Compound  Symmetry  Functional  Volume [Å³/atom]  experiment
Ba2ZrTiO6  Fm-3m  rigid-ion Morse (force field)  13.7  -
Janus SnSSe  No. 156  PET-OMAD-S+D3(BJ) (machine-learned potential)  22.3  -
Sc2SnO5  No. 63  DFT (PBEsol)  13.3  -
ordered Ga0.2Al0.8Sb  No. 44  DFT (PBEsol)  29.1  -
Sc2InAlGaN5  No. 8  DFT (PBE)  11.0  -
GaAlS3  No. 148  DFT (PBEsol)  17.5  -
CoNiCu  No. 156  DFT (PBEsol)  10.7  -
WSnS2Te2  No. 44  PET-MAD-S 1.6 (machine-learned potential)  28.1  -
ordered Hf0.5Ti0.5O2  No. 12  DFT (PBEsol)  12.7  -
BN  No. 187  rev-vdW-DF2  8.8  BN (F-43m): volume 5.91 Å³/atom (diffraction)
ordered Si0.5Ge0.1Sn0.4  No. 1  DFT (PBE)  26.4  -
ZrTaSnS6  Cm  PBE+D3(BJ)  21.2  -